Computed values

According to HSE06 hybrid DFT, GaIn3As2PSb [Cm] has a calculated band gap of 0.38 eV. At the PBEsol0+SOC level, BeZn4Se5 [I-4m2] shows a calculated band gap of 3.16 eV. According to HSE06 hybrid DFT, RbYIn₂F₆ [R3, no. 146] (at 6 GPa) has a calculated band gap of 4.03 eV. According to HSE06 hybrid DFT, CsKLi₂ZrSe₄ [P2, no. 3] has a calculated band gap of 3.41 eV. According to r²SCAN+D3(BJ)-ATM, ZnAl4As4S [R3m] (+2.4% biaxial strain in the (0001) plane) has a calculated band gap of 1.88 eV. At the DFT (PBEsol) level, CsLiTeCl6 [P312] (at 2 GPa) shows a calculated band gap of 2.90 eV. According to SCAN+rVV10, ZrRhSb [F4̄3m, no. 216] has a calculated band gap of 1.41 eV. According to HSE06 hybrid DFT, CdZnSe2 [P-4m2] (+2% biaxial strain in the (001) plane) has a calculated band gap of 1.82 eV. Experimentally, unstrained CdZnSe2 (alloy, F-43m) has a band gap of 2.1 eV (experimental value quoted from Adachi's 2009 compilation). At the HSE06 hybrid DFT level, MgGaAlSeSTe2 [P1] (+1.5% biaxial strain in the (010) plane) shows a calculated band gap of 2.59 eV. According to HSE06 hybrid DFT, Sc₆Sn₂SiTe₃ [C2/m, no. 12] (at 2 GPa) has a calculated band gap of 0.00 eV. At the DD-RSH-CAM level, POFCl₂ [P2₁/c, no. 14] (at 6 GPa) shows a calculated band gap of 9.51 eV. According to r2SCAN meta-GGA, PtGaGe [F4̄3m, no. 216] (on the lattice of CoGaGe) has a calculated band gap of 0.00 eV. At the HSE06 hybrid DFT level, Au₃SnBiSb [Cmcm, no. 63] shows a calculated band gap of 0.00 eV. According to HSE06 hybrid DFT, half-Heusler MgPtSn has a calculated band gap of 0.00 eV. At the HSE03 level, VNbSiGe [Pmm2, no. 25] (on the lattice of TiNbSiGe) shows a calculated band gap of 0.00 eV. At the HSE06 hybrid DFT level, Al2B4N5Sb [R3] shows a calculated band gap of 3.57 eV. At the MS0 level, In₂Al₂Sb₃As [R3m, no. 160] (remark: doubtful: the gap is so narrow that the bands may be crossed or inverted) shows a calculated band gap of 0.06 eV. At the HSE06 hybrid DFT level, Sr2IrAuC [P4/mmm] shows a calculated band gap of 0.00 eV. According to HSE03+SOC, Al₃BP₃N [Pmm2, no. 25] has a calculated band gap of 0.90 eV. At the PBEsol+SOC level, HfAu₄ [I4/m, no. 87] shows a calculated band gap of 0.00 eV. According to SCAN+rVV10, RbKNaP [F4̄3m, no. 216] has a calculated band gap of 1.57 eV. According to SCAN, Ba₆MoWO₁₂ [R3̄, no. 148] has a calculated band gap of 3.00 eV. At the HSE06 hybrid DFT level, WRu3 [Pmm2] shows a calculated band gap of 0.00 eV. At the HSE06 hybrid DFT level, BaSrAgBi [F4̄3m, no. 216] (+4.5% biaxial strain in the (111) plane, other dimensions held) shows a calculated band gap of 0.26 eV.